Simulation summary

## CsCaBr2Cl in Cmmm
G0W0+BSE results
electron–hole binding energy of the lowest direct excitonic state: 0.852 eV
BSE refractive index at 589 nm: 1.759

## Y₆C₃Se₂S in C2/m, No. 12, under 3 GPa
r2SCAN meta-GGA results
maximum first-shell S–neighbour separation r_max: 2.844 Å
relative change in volume ΔV/V0: -2.657 %

## AgSbO₂ in C2/c, No. 15
MACE-MPA-0 (machine-learned potential) results
remark: doubtful: it relaxed to a cell whose proportions differ from the given one's by over 8%
lowest Γ-point phonon frequency excluding acoustic modes (imaginary reported as negative): 58.04 cm^-1

## CsIrTe2 in P-3m1
r2SCAN+D3(BJ)-ATM results
remark: doubtful
average electron effective mass: 0.37 m₀

## K₂TiRuO₆ in Fm3̄m, No. 225
GGA-PBEsol results
Poisson's ratio νH in the Hill approximation: 0.240
isotropic aggregate VP: 8.405 km s⁻¹
vt (polycrystal): 4.915 km s⁻¹
θD^el: 718.1 K

## Ga2SeTe2 in Cc, -1.5% biaxial strain in the (010) plane
TASK results
calculated lowest direct bandgap: 2.000 eV
measured: unstrained Ga2SeTe2 (defect zincblende, vacancies without long-range order, F-43m): band gap 1.27 eV (optical transmission and reflectance)

## VCu₃ in Fm3̄m, No. 225
GGA-PBEsol results
remark: without LO-TO splitting
ω_max(Γ): 264 cm^-1

## Hf₃ZrS₂Se₄Te₂ in Cm, No. 8
rVV10 results
bulk elastic modulus: 31 GPa

## Al₂AsSb in P4̄m2, No. 115
GGA-PBEsol results
mh* (harmonic average over directions): 0.189 m₀
polycrystalline shear modulus in the Voigt-Reuss-Hill approximation: 33.53 GPa
polycrystalline Young's modulus (Hill): 85.14 GPa
elastic stiffness coefficient c11: 112.6 GPa
elastic stiffness coefficient c12: 26.17 GPa

## Ti₃C₂ in C2/m, No. 12
HSE06 hybrid DFT results
density of states N(E) averaged over approximately EF ± 0.2 eV: 0.321 states/eV per atom

## Hg₄S₃Te in Amm2, No. 38
BEEF-vdW results
E_form: -0.02 eV per atom

## GeSi3O8 in Cmmm
GGA-PBEsol results
lowest Γ-point phonon frequency excluding acoustic modes (imaginary reported as negative): 198.6 cm^-1
Tr(κL)/3 at room temperature: 44.25 W m⁻¹ K⁻¹
orientation-averaged phonon thermal conductivity at room temperature for isotopically pure material: 45.99 W m⁻¹ K⁻¹